Computed values

1. hcp Ru (P63/mmc), at 6 GPa: PET-OMAD-S (machine-learned potential) volume 13.1 Å³ per atom; vs lab value: Ru (P63/mmc) at ambient pressure: volume = 13.57 Å³/atom (diffraction)
2. tetragonal Ti2CdPb (I4/mmm, No. 139): PET-OMAD-S (machine-learned potential) volume 18.9 Å³ per atom
3. α-Sn (Fd-3m, No. 227): revPBE volume 37.6 Å³ per atom; vs lab value: volume = 34.19 Å³/atom (diffraction)
4. CdZnTe2 (R3m), -2.25% biaxial strain in the (0001) plane: AM05 volume 30.4 Å³ per atom
5. hexagonal ReB2 (P63/mmc): SevenNet-l3i5 (machine-learned potential) volume 9.2 Å³ per atom; vs lab value: volume = 9.08 Å³/atom (diffraction)
6. trigonal PtCuAl3 (P3m1, No. 156), -1% biaxial strain in the (0001) plane: r2SCAN meta-GGA volume 15.2 Å³ per atom
7. rhombohedral PbHgTe2 (R-3m, No. 166), at 2 GPa: DFT (PBEsol) volume 29.0 Å³ per atom
8. CdZnO2 (R3m): AM05 volume 14.0 Å³ per atom
9. cubic GeIn (Pm-3m, No. 221): r2SCAN meta-GGA volume 22.3 Å³ per atom
10. cubic Ni4N (P-43m, No. 215), -1% biaxial strain in the (001) plane: DFT (PBEsol) volume 10.3 Å³ per atom
11. monoclinic ordered Zr0.5Ti0.5Si0.5Ge0.5 (Pm, No. 6): DFT-LDA volume 16.1 Å³ per atom
12. trigonal ordered Si0.5Ge0.5 (P3m1, No. 156): GFN1-xTB (tight binding) volume 23.1 Å³ per atom